Tl-2201 (CuBa2Tl2O6) in I4/mmm, (100) plane strained biaxially by +1.5% by MACE-MPA-0 (machine-learned potential) -> energy relative to the unstrained cell 2.962 meV/atom, mean in-plane stress, positive in tension 1.876 GPa
Ge7Si3 in Imm2 by SevenNet-l3i5 (machine-learned potential) -> elastic Debye temperature 334.0 K
GdSO4Cl in P2_1/c by PBE+U -> lattice constant a 9.593 Å, lattice constant b 6.621 Å, lattice constant c 6.911 Å, β of the conventional cell 104.3 ° [observed: a = 9.437, b = 6.576, c = 6.801 Å (single crystal, single-crystal structure determination, on the paper's own axes)]
Ti3HfSe5O3 in Pmm2, at 6 GPa by PBEsol -> density of states within about 0.4 eV of the Fermi level 0.246 states/eV per atom
GaInZnO4 in R3m by PBEsol -> density 6.381 g/cm³, mean distance to the nearest neighbour 1.983 Å, lattice constant a 3.315 Å, lattice constant c 25.75 Å, mean distance from the Zn site to its 4 nearest neighbours 1.987 Å [observed: GaInZnO4 (R-3m): density = 6.1 g/cm³ (single crystal, epitaxial film, X-ray reflectivity)]
CTiO4 in F-43m by GW (G₀W₀@PBE) -> computed band gap 6.09 eV
W3Ru2Al3 in Pmm2 by PBE -> density 11.62 g/cm³, mean distance to the nearest neighbour 2.644 Å, lattice constant a 3.113 Å, lattice constant b 4.408 Å, lattice constant c 8.696 Å, mean distance from the W site to its 14 nearest neighbours 2.869 Å
MoNb5C3N3 in P3m1, (0001) plane strained biaxially by +1.5% by LDA+SOC -> density of states within about 0.4 eV of the Fermi level 0.465 states/eV per atom
GeSn2N4 in P21/m by r²SCAN -> volume 15.3 Å³ per atom
Al2GaSb3 in Imm2, uniaxial strain ε = +0.75% along [010] by PBEsol -> lowest optical phonon at the zone centre (negative if imaginary) 57.82 cm⁻¹
Ni5PdPt3Fe3 in Pm, uniaxial strain ε = +1.5% along [100] by PBE -> density of states within about 0.4 eV of the Fermi level 0.941 states/eV per atom, spin polarisation near the Fermi level -54.32 %, largest spin moment on one atom 3.088 μB, energy relative to the unstrained cell 1.819 meV/atom, uniaxial stress, positive in tension 3.058 GPa
2H-WTe2 in P6_3/mmc, under biaxial strain of +1.5% in the (0001) plane, other dimensions fixed by rev-vdW-DF2 -> hole mass (harmonic mean over directions) 1.176 m_e, energy relative to the unstrained cell 5.333 meV/atom, mean in-plane stress, positive in tension 2.232 GPa